{"formula": "BaPbSn₂O₆", "sg": "Amm2, No. 38", "case": "neutral vacant Sn site (Va_Sn), supercell size: 30 atoms", "xc": "PBE", "calculated widest gap near the Fermi level [eV]": 1.067, "calculated gap between filled and empty levels [eV]": 0.237}
{"formula": "B₃As₂Sb", "sg": "P3m1, No. 156", "case": "Te-for-As substitution (Te_As) (site 1 of 2), sublattice concentration 1/8", "xc": "r2SCAN", "calculated widest gap near the Fermi level [eV]": 0.850, "calculated gap between filled and empty levels [eV]": 0.000}
{"formula": "HfPN3", "sg": "Amm2", "xc": "HSE06", "calculated widest gap near the Fermi level [eV]": 2.000, "calculated gap between filled and empty levels [eV]": 2.000}
{"formula": "Mo₂Se₃Te", "sg": "P3̄m1, No. 164", "xc": "HSE06", "calculated widest gap near the Fermi level [eV]": 0.924, "calculated gap between filled and empty levels [eV]": 0.924, "observed": "Mo2Se3Te (alloy, P63/mmc): optical gap = 1.42 eV (1 layer, photoluminescence peak)"}
{"formula": "Zn4SnSiO8", "sg": "F-43m", "case": "H substituting for O (1-fold site), 1 in 32", "xc": "r2SCAN+rVV10", "calculated widest gap near the Fermi level [eV]": 2.011, "calculated gap between filled and empty levels [eV]": 0.000}
{"formula": "MgSiN2", "sg": "R-3m", "case": "In substituting for Mg, 1 in 7", "xc": "mBJ", "calculated widest gap near the Fermi level [eV]": 4.146, "calculated gap between filled and empty levels [eV]": 0.000, "observed": "undoped MgSiN2 (wurtzite-type superstructure, orthorhombic, Pna21): band gap = 5.6 eV (powder, X-ray absorption and emission spectroscopy)"}
{"formula": "HfZr₃O₈", "sg": "I4̄2m, No. 121", "case": "neutral Zr self-interstitial (Zrᵢ), supercell size: 24 atoms", "xc": "HSE06@PBE", "calculated widest gap near the Fermi level [eV]": 3.497, "calculated gap between filled and empty levels [eV]": 1.162}
{"formula": "Pb2TeS", "sg": "R-3m", "case": "under -1.5% of biaxial strain in the (0001) plane ({111} on the underlying cubic axes)", "xc": "PBE", "calculated widest gap near the Fermi level [eV]": 0.363, "calculated gap between filled and empty levels [eV]": 0.363}
{"formula": "rock-salt MgSe", "sg": "Fm-3m", "xc": "HSE06", "calculated widest gap near the Fermi level [eV]": 2.800, "calculated gap between filled and empty levels [eV]": 2.800, "observed": "MgSe (zinc blende, F-43m): band gap = 4.05 eV (300 K)"}
{"formula": "Sb₄SeS₅", "sg": "P2₁/m, No. 11", "case": "As-for-Se substitution (As_Se), sublattice concentration 1/4", "xc": "r2SCAN", "calculated widest gap near the Fermi level [eV]": 1.073, "calculated gap between filled and empty levels [eV]": 0.000}
{"formula": "MgZnO₂", "sg": "Cmmm, No. 65", "case": "neutral vacant O site (Va_O) (site 1 of 2), supercell size: 32 atoms", "xc": "PBE+D3(BJ)", "calculated widest gap near the Fermi level [eV]": 1.927, "calculated gap between filled and empty levels [eV]": 1.927, "observed": "Mg0.5Zn0.5O (alloy): band gap = 4.5 eV (film, metastable solid solution)"}
{"formula": "W₂Se₃Te", "sg": "Cm, No. 8", "case": "vanadium-for-W substitution (site 1 of 3), sublattice concentration 1/8", "xc": "rVV10", "calculated widest gap near the Fermi level [eV]": 0.723, "calculated gap between filled and empty levels [eV]": 0.000}
{"formula": "Hf₂Sn₂S₇Te", "sg": "Cm, No. 8", "xc": "PBE0", "calculated widest gap near the Fermi level [eV]": 1.236, "calculated gap between filled and empty levels [eV]": 1.236}
{"formula": "W₂Mo₂S₇Se", "sg": "P3m1, No. 156", "xc": "r2SCAN+D3(BJ)", "calculated widest gap near the Fermi level [eV]": 0.811, "calculated gap between filled and empty levels [eV]": 0.811}
{"formula": "HfSi₄C₅", "sg": "I4̄, No. 82", "case": "B-for-C substitution (B_C) (next to 4 Si), sublattice concentration 1/20", "xc": "PBE", "remark": "doubtful: the moment doesn't fit the electron count, so bands are partly filled on this k-mesh", "calculated widest gap near the Fermi level [eV]": 1.437, "calculated gap between filled and empty levels [eV]": 0.000}
{"formula": "GaAlN2", "sg": "R3m", "xc": "HSE06", "calculated widest gap near the Fermi level [eV]": 3.819, "calculated gap between filled and empty levels [eV]": 3.819}
{"formula": "MnSe", "sg": "P3̄m1, No. 164", "xc": "PBE0", "calculated widest gap near the Fermi level [eV]": 2.307, "calculated gap between filled and empty levels [eV]": 2.307, "largest spin moment on one atom [μB]": 4.346, "observed": "MnSe (NaCl type, Fm-3m): band gap = 2.5 eV"}
{"formula": "Si₂SnGe", "sg": "Pmm2, No. 25", "case": "neutral Ge-on-Sn antisite defect (Ge_Sn) (site 2 of 2), supercell size: 24 atoms", "xc": "HSE06", "calculated widest gap near the Fermi level [eV]": 0.808, "calculated gap between filled and empty levels [eV]": 0.808}
{"formula": "CdZn₄S₅", "sg": "Cm, No. 8", "case": "neutral Cd-on-Zn antisite defect (Cd_Zn) (site 1 of 4), supercell size: 30 atoms", "xc": "HSE06@PBE", "calculated widest gap near the Fermi level [eV]": 2.719, "calculated gap between filled and empty levels [eV]": 2.719, "observed": "CdZn4S5 (alloy, F-43m): band gap = 3.25 eV (film, 190 nm, optical absorption)"}
{"formula": "In₃GaSe₃S", "sg": "P3m1, No. 156", "case": "As-for-S substitution (As_S), -3% biaxial strain in the (0001) plane (indexed on the ordered cell), 1 in 4", "xc": "PBE+D3(BJ)", "remark": "doubtful: the moment doesn't fit the electron count, so bands are partly filled on this k-mesh", "calculated widest gap near the Fermi level [eV]": 0.713, "calculated gap between filled and empty levels [eV]": 0.000}
{"formula": "wurtzite AlP", "sg": "P6₃mc, No. 186", "case": "neutral vacant P site (Va_P), supercell size: 36 atoms", "xc": "HSE06", "remark": "doubtful", "calculated widest gap near the Fermi level [eV]": 1.693, "net spin moment of the cell [μB]": 1, "observed": "undoped AlP (F-43m): band gap = 2.5 eV (300 K)"}
{"formula": "MgZn₃S₃Te", "sg": "P3m1, No. 156", "xc": "HSE06+D3(BJ)", "calculated widest gap near the Fermi level [eV]": 1.362, "calculated gap between filled and empty levels [eV]": 1.362}
{"formula": "Si₃C₅", "sg": "P4̄3m, No. 215", "case": "N-for-Si substitution (N_Si), sublattice concentration 1/12", "xc": "LDA", "calculated widest gap near the Fermi level [eV]": 1.412, "calculated gap between filled and empty levels [eV]": 0.000}
{"formula": "Cu2GaAlO4", "sg": "P-3m1", "xc": "HSE06+D3(BJ)", "calculated widest gap near the Fermi level [eV]": 2.664, "calculated gap between filled and empty levels [eV]": 2.664, "observed": "CuAl0.5Ga0.5O2 (alloy, R-3m): band gap = 2.84 eV (optical absorption)"}
{"formula": "GeSi₂N₄", "sg": "Cc, No. 9", "xc": "AM05", "calculated widest gap near the Fermi level [eV]": 3.149, "calculated gap between filled and empty levels [eV]": 3.149}
{"formula": "Ba3W2O9", "sg": "R-3c", "case": "Pb substituting for Ba, 1 in 6", "xc": "HSE06@PBE", "calculated widest gap near the Fermi level [eV]": 5.184, "calculated gap between filled and empty levels [eV]": 5.184}
{"formula": "α-CaH₂", "case": "Y-for-Ca substitution (Y_Ca), sublattice concentration 1/8", "xc": "PBEsol", "calculated widest gap near the Fermi level [eV]": 2.689, "calculated gap between filled and empty levels [eV]": 0.000}
{"formula": "Mg₂HgSeTe₂", "sg": "I4̄m2, No. 119", "case": "ε_biaxial = +2.4%, strain plane (001) in the ordered-cell basis", "xc": "PBEsol", "calculated widest gap near the Fermi level [eV]": 0.728, "calculated gap between filled and empty levels [eV]": 0.728}
{"formula": "Mg₃CdS₄", "sg": "Pm3̄m, No. 221", "xc": "HSE06@PBE", "calculated widest gap near the Fermi level [eV]": 1.398, "calculated gap between filled and empty levels [eV]": 1.398}
{"formula": "MgZn₂O₃", "sg": "P3m1, No. 156", "case": "N-for-O substitution (N_O) (next to 3 Mg and 1 Zn), 16.7% N substitution", "xc": "RPBE", "calculated widest gap near the Fermi level [eV]": 0.213, "calculated gap between filled and empty levels [eV]": 0.000, "observed": "MgZn2O3 (alloy, P63mc): band gap = 3.99 eV (film, optical transmission)"}
{"formula": "PAsO4", "sg": "Pnma", "xc": "HSE06@PBE", "calculated widest gap near the Fermi level [eV]": 6.493, "calculated gap between filled and empty levels [eV]": 6.493}
{"formula": "ZB InAs", "case": "neutral vacant As site (Va_As), supercell size: 32 atoms", "xc": "PBEsol", "calculated widest gap near the Fermi level [eV]": 0.360, "calculated gap between filled and empty levels [eV]": 0.000, "observed": "undoped InAs (zincblende, F-43m): band gap = 0.35 eV (298 K, direct)"}